First-principles data

compound  space group  case  experimental value  theory  remark  result
lanthanum bismuth aluminum oxide LaBiAl<sub>2</sub>O<sub>6</sub>  R32, #155  -  -  PBEsol  doubtful: it includes the strain energy of another functional's geometry  ΔH<sub>f</sub> -2.86 eV per atom
HfGeO<sub>4</sub>  Cmmm, #65  -  HfGeO4 (I41/a): bulk modulus 242 GPa  MACE-MPA-0 (machine-learned potential)  -  bulk modulus B 195 GPa
1T-TiS<sub>2</sub>  -  (0001) in-plane biaxial strain of -1%  -  HSE06  doubtful: the step to a band edge, which was taken from another method's bands, may not hold here  calculated smallest direct gap 1.043 eV
Ru<sub>2</sub>Cu<sub>3</sub> intermetallic  R-3m, #166  -  -  SevenNet-l3i5 (machine-learned potential)  without LO-TO splitting  top zone-centre optical mode 249 cm^-1
CsK3Cl4  Pm-3m  -0.8% biaxial strain in the (001) plane  -  PBE  -  V/N 35.7 Å3/atom
manganese nickel oxide Mn<sub>3</sub>Ni<sub>2</sub>O<sub>7</sub>  Cmcm, #63  -  -  PBE+U  -  ΔH<sub>f</sub> -1.45 eV per atom
Pt3NiGe2Si2  Pm  -  -  SCAN  -  calculated bandgap energy 0.00 eV
GePb<sub>2</sub>O<sub>6</sub>  C2, #5  -  -  PBE0@PBE  -  calculated bandgap energy 1.95 eV
Pb2Ge3Si7  Cm  -  -  PBEsol  -  ΔH<sub>f</sub> 0.19 eV per atom
strontium titanium oxide SrTiO<sub>2</sub>  R3m, #160  -  -  MACE-MPA-0 (machine-learned potential)  -  ΔH<sub>f</sub> -2.44 eV per atom
gallium aluminum oxide GaAlO<sub>3</sub>  R3m, #160  -  -  RPBE  -  V/N 10.1 Å3/atom
w-BN  P63mc  -  BN (F-43m): volume 5.91 Å³/atom (diffraction)  r2SCAN+D3(BJ)-ATM  -  V/N 5.9 Å3/atom
SiIn  P6<sub>3</sub>mc, #186  -  -  PW91  -  electronic density of states near the Fermi level (within about 0.2 eV) 0.516 states/eV per atom; Fermi-surface average of v<sub>F</sub> 7.277 10⁵ m/s
zirconium molybdenum nitride ZrMoN<sub>2</sub>  P-6m2, #187  at 10 GPa  -  PW91  -  electronic density of states near the Fermi level (within about 0.2 eV) 0.529 states/eV per atom; Fermi-surface average of v<sub>F</sub> 2.706 10⁵ m/s
Mn2SeTe  R3m  spins alternating (10-10) planes  -  PBEsol  -  magnetic moment per atom 0.00 μB/atom
WMoP2I2  P-6m2  -  -  PBE+D3(BJ)  -  V/N 19.4 Å3/atom
GeBiInTe<sub>4</sub>  -  nanosheet, +1% in-plane biaxial strain  -  PBE  -  effective mass of electrons 0.25 mₑ
ordered Hf<sub>0.5</sub>Ti<sub>0.5</sub>O<sub>2</sub>  I-4m2, #119  at 6 GPa  -  PBEsol  -  volumetric strain -3.004 %
manganese tin nitride MnSnN<sub>2</sub>  P3m1, #156  (0001) in-plane biaxial strain of +1.5%  -  r2SCAN+rVV10  -  electronic density of states near the Fermi level (within about 0.2 eV) 0.244 states/eV per atom; Fermi-surface average of v<sub>F</sub> 4.409 10⁵ m/s; spin polarisation of the electronic states near the Fermi level 66.98 %; highest spin magnetic moment among all atomic sites 3.102 Bohr magnetons
LiZn  Pm-3m  -  -  LAK  -  ΔH<sub>f</sub> -0.14 eV per atom
zinc telluride ZnTe  R3m, #160  -  ZnTe (F-43m): formation enthalpy -28.1 kcal/mol (298 K)  PBE  -  ΔH<sub>f</sub> -0.46 eV per atom
ordered Al<sub>0.5</sub>Ga<sub>0.5</sub>N  P3m1, #156  -  -  HSE06@PBE  -  calculated smallest direct gap 4.206 eV
tetragonal WO<sub>3</sub>  P4/nmm, #129  -  volume 13.83 Å³/atom (diffraction)  PET-OMAD-S (machine-learned potential)  -  V/N 13.9 Å3/atom
lead calcium zirconium oxide PbCaZr<sub>2</sub>O<sub>6</sub>  P4/mmm, #123  -  -  PBEsol  -  D<sub>calc</sub> 6.255 g/cm^3; ⟨d<sub>NN</sub>⟩ 2.226 angstrom; lattice constant a 5.823 angstrom; unit-cell edge length c 4.116 angstrom; average distance from the Zr site to its 6 nearest neighbors 2.059 angstrom